{"compound": "WMoIrAg", "space_group": "Pmm2", "system": "(010) surface, 6.7 Å film", "method": "PBEsol", "surface energy [J/m2]": 2.37}
{"compound": "UOs2", "space_group": "#194", "method": "PBEsol", "volume [Å³/atom]": 17.0, "observed": "UOs2 (Fd-3m): volume = 17.68 Å³/atom (diffraction)"}
{"compound": "Ca3Ir2Si4", "space_group": "#12", "system": "Ta_{Ca} (8-fold site), 1 out of 9", "method": "r²SCAN", "substitution energy [eV]": 2.04}
{"compound": "In4AlP3Sb2", "space_group": "I-4m2", "method": "r²SCAN", "hole mass (harmonic mean over directions) [m_e]": 0.141}
{"compound": "(1 1 0) Mn2CoAl surface", "space_group": "#99", "system": "8.0 Å thick", "method": "HSE06", "density of states within about 0.2 eV of the Fermi level [states/eV per atom]": 0.343, "spin polarisation near the Fermi level [%]": 7.61, "largest spin moment on one atom [μB]": 4.199}
{"compound": "(1 1 0) Rb2NaRhF6 surface", "space_group": "#225", "system": "6.0 Å thick", "method": "r²SCAN", "calculated smallest direct gap [eV]": 2.490}
{"compound": "(11-20) Zr2Ni3Sn2 surface", "space_group": "#160", "system": "6.5 Å thick", "method": "PET-OMat-S (machine-learned potential)", "surface energy [J/m2]": 1.50}
{"compound": "ordered Zn0.25Cd0.75S0.25Te0.75", "space_group": "#160", "method": "PET-OMat-S (machine-learned potential)", "shear modulus (Hill average) [GPa]": 15.34, "Young's modulus (Hill average) [GPa]": 40.77, "highest zone-centre vibration of the computed cell [cm⁻¹]": 233.1, "energy of mixing from Cd4STe3 and Zn4STe3 in the P-43m structure [meV/atom]": 6.091, "Poisson's ratio (Hill average)": 0.329, "longitudinal speed of sound in a polycrystal [km/s]": 3.361}